With r²SCAN+U, we obtain for CoO6Sr3Zn [R-3c] (remark: the magnetic order is undecided) a highest magnetic moment on any atom of 1.01 μ_B, a saturation magnetic polarisation Js of 0.00 T and an energy change from FM to the most stable non-FM ordering of 0.0 meV per magnetic atom. With r²SCAN+U, we obtain for RbFeO2 [P42/mnm] a highest magnetic moment on any atom of 3.70 μ_B, a saturation magnetic polarisation Js of 0.00 T and an energy change from FM to the most stable non-FM ordering of -306.3 meV per magnetic atom. Experiment gives RbFeO2 (Pbca) an ordered moment of 3.925 μB (for Fe, neutron powder diffraction). With DFT-HSE06, we obtain for MgO3Re [P-1] a highest magnetic moment on any atom of 0.99 μ_B and a saturation magnetic polarisation Js of 0.00 T. Calculations on Nb2Se5Ta [R3m] with r²SCAN+rVV10 (remark: the magnetic order is undecided) yield a highest magnetic moment on any atom of 1.07 μ_B, a saturation magnetic polarisation Js of 0.00 T, a modulus of the electron spin polarization P(EF) of 0.00 % and an energy change from FM to the most stable non-FM ordering of -1 meV per magnetic atom.